Simulation summary

r2SCAN gives the wurtzite BP(10-10) surface (13.9 Å thin film) an electron affinity (EA) of 4.42 eV. HSE06 gives the (100) surface of In3GaTe2Se2 [C2] (8.1 Å film) (remark: doubtful: the cells may differ in a second way, such as a distortion that only some of them made, so their differences needn't come from the stated change) an electron affinity (EA) of 4.36 eV. HSE06@PBE gives a (010)-cut slab of InI (around 12 angstroms thick, outermost indium swapped out for thallium) an electron affinity (EA) of 2.64 eV. PBE gives the rock-salt SnTe(001) surface (15.7 Å thin film) an electron affinity (EA) of 3.78 eV. When SnTe (cubic, Fm-3m) is measured, the electron affinity is 4.5 eV (298 K). HSE06@PBE gives the ZnCd2S2Se(100) surface [I-4m2, no. 119] (6.1 Å thin film) an electron affinity (EA) of 3.75 eV. TPSS gives a 2D sheet of orthorhombic GeS (2 monolayers) an electron affinity (EA) of 3.39 eV. Experiment gives GeS (Pnma) an electron affinity of 4.11 eV (photoemission ionisation energy minus band gap). SCAN predicts that the (11-20) surface of anti-CdCl2-type Cs2O [R-3m] (4.1 Å film) has an electron affinity (EA) of 0.94 eV. In the lab, Cs2O (R-3m) shows an electron affinity of 0.6 eV (approximate). PBEsol predicts that the Au2O3(010) surface [Fdd2, no. 43] (6.4 Å thin film) has an electron affinity (EA) of 6.43 eV. r2SCAN+D4 gives a 2D sheet of Sb2SSeTe [R3m, no. 160] (3 monolayers) (remark: doubtful) an electron affinity (EA) of 4.45 eV. PBE gives the ordered Hg0.5Zn0.5Se(11-20) surface [P3m1, no. 156] (8.3 Å thin film) an electron affinity (EA) of 4.29 eV. LDA predicts that a 2D sheet of BiSbSe2Te [R-3m, no. 166] (1-layer slab) has an electron affinity (EA) of 5.01 eV. HSE06 predicts that a 2D sheet of GeSb2Te4 [R3m, no. 160] (1-layer slab) (remark: doubtful) has an electron affinity (EA) of 4.78 eV. LDA gives a 2D sheet of Ga6TeSe2S3 (remark: doubtful) an electron affinity (EA) of 4.26 eV. optB86b-vdW gives the (11-20) surface of MgInAlO4 [R3m] (8.3 Å film) an electron affinity (EA) of 4.16 eV. HSE03 gives the PbTlI3(110) surface [Cmcm, no. 63] (13.1 Å thin film) an electron affinity (EA) of 3.50 eV. r2SCAN gives the SnTiS4(110) surface [Imma, no. 74] (5.0 Å thin film) an electron affinity (EA) of 5.22 eV. r2SCAN predicts that a 2D sheet of Sn2GeSe6 [P-31m, no. 162] (2 monolayers) has an electron affinity (EA) of 5.50 eV. HSEsol predicts that a 2D sheet of BiSbSe3 [R3m, no. 160] (1-layer slab) (remark: doubtful) has an electron affinity (EA) of 4.90 eV. PBE+D3(BJ) predicts that a 2D sheet of ordered Sb2Se1.5Te1.5 [Pm, no. 6] (2 monolayers) (remark: doubtful) has an electron affinity (EA) of 4.38 eV. r2SCAN predicts that the alpha-quartz GeO2(0001) surface (5.6 Å thin film) has an electron affinity (EA) of 5.78 eV. r2SCAN predicts that the Zn2MgO3(010) surface [Imm2, no. 44] (19.6 Å thin film) has an electron affinity (EA) of 4.22 eV. HSE06@PBE gives the (11-20) surface of akimotoite (MgSiO3) [R-3] (4.7 Å film) an electron affinity (EA) of 2.31 eV. PBE gives the ordered In0.5Al0.5As0.5Sb0.5(11-20) surface [R3m, no. 160] (4.4 Å thin film) an electron affinity (EA) of 3.69 eV. HSE06@PBE gives a 2D sheet of ordered W0.5Mo0.5S2 [Cm, no. 8] (2 monolayers) (remark: doubtful) an electron affinity (EA) of 3.79 eV. HSE06@PBE gives a 2D sheet of ZrHf2S3Se3 [Cm, no. 8] (2 monolayers) an electron affinity (EA) of 4.79 eV. PBE+D3(BJ) gives a 2D sheet of Bi2Te2S [R-3m, no. 166] (1-layer slab) an electron affinity (EA) of 4.41 eV. WC predicts that the ordered Sn0.25Si0.25Ge0.5(11-20) surface [R3m, no. 160] (H-passivated thin film, t = 4.1 Å) has an electron affinity (EA) of 3.05 eV. PW91 predicts that the (001) surface of scheelite-type BaWO4 [I41/a] (12.9 Å film) has an electron affinity (EA) of 2.53 eV. LDA predicts that the (110) surface of zinc-blende HfC [F-43m] (3.6 Å film) has an electron affinity (EA) of 3.52 eV. SCAN gives a 2D sheet of CdTeMoO6 [P-42_1m, no. 113] (2 monolayers) an electron affinity (EA) of 4.94 eV. PBE predicts that a (10-10) film of Al6C3SeS2 (about 10 Å thick ({11-20} on the underlying hexagonal axes), with Ga for the outermost Al) has an electron affinity (EA) of 3.45 eV. r2SCAN gives a (100)-cut slab of ordered Zr0.5Ti0.5O2 (roughly 10 angstroms thick) an electron affinity (EA) of 3.86 eV.